MACE-MPA-0 (machine-learned potential) predicts that Al4BN4P (space group R3m) has an E_form of -0.82 eV atom⁻¹.

r2SCAN+SOC predicts that Pd6AuCu2Sn3 (space group Pmmm) (-2.25% biaxial strain in the (010) plane, other dimensions held) has a computed energy band gap of 0.00 eV.

SevenNet-l3i5 (machine-learned potential) gives Fe3PdPt2 (space group P3m1) a min. optical phonon freq. at Γ (imag. as negative) of 28.17 cm⁻¹.

PBEsol gives Ni6MnMo (space group P-6m2) an atomic volume of 11.1 Å³/atom.

PET-OMat-S (machine-learned potential) predicts that SnAlFe6C2 (space group P4/mmm) (P4/mmm order with 33% unlike pairs) has an atomic volume of 10.8 Å³/atom.

PBEsol predicts that SnCo4Sc5 (space group P4/mmm) has a G_Hill of 52.17 GPa, an aggregate Young's modulus Y (VRH) of 135.3 GPa, a C11 of 206.4 GPa, a C12 of 51.64 GPa, a C13 of 73.67 GPa and a C33 of 187.3 GPa.

PBEsol predicts that GaAlZnSe2Te2 (space group C2) has an average of the 4 shortest interatomic distances from the Al site of 2.525 Å.

Experiment gives MnSiN2 (β-NaFeO2 type, Pna21) a density of 4.22 g/cm³ (directly measured, not X-ray). r2SCAN gives manganese silicon nitride (MnSiN2) (space group R-3m) (remark: not the ground state) a calculated density of 4.585 g/cm^3, an average nearest-neighbour interatomic distance of 1.808 Å, an a of 2.873 Å, a c lattice constant of 16.88 Å and an average of the 2 shortest interatomic distances from the Si site of 1.755 Å.

PET-OMat-S (machine-learned potential) predicts that FeNO4 (space group C2) has a Debye temperature from elastic constants of 360.4 K.

HSE06 gives AlGeNO2 (space group Imma) (remark: doubtful: it includes the strain energy of another functional's geometry) an E_form of -1.27 eV atom⁻¹.

PBEsol predicts that NiO2F (space group C2221) has an atomic volume of 9.4 Å³/atom.

In the lab, SnS (Pnma) shows a volume of 24.54 Å³/atom (diffraction). rev-vdW-DF2 predicts that tin monosulfide (SnS) (space group Pmn21) has an atomic volume of 24.9 Å³/atom.

MACE-MPA-0 (machine-learned potential) predicts that BiLaO4 (space group C2/c) has a bulk elastic modulus of 108 GPa.

SevenNet-0+D3(BJ) (machine-learned potential) gives xenon dichloride (XeCl2) (space group I4/mmm) (remark: doubtful: it relaxed to a cell whose proportions differ from the given one's by over 8%) a min. optical phonon freq. at Γ (imag. as negative) of 66.84 cm⁻¹.

SevenNet-0+D3(BJ) (machine-learned potential) gives C6H6Ga2F2O4 (space group P-1) (remark: without LO-TO splitting) a highest-frequency Γ mode without LO–TO splitting of 3286 cm⁻¹.

SevenNet-l3i5 (machine-learned potential) gives strontium aluminum tantalate (Sr2AlTaO6) (space group P4/mmm) (started as P4/mmm (form 1)) an E_form of -3.03 eV atom⁻¹.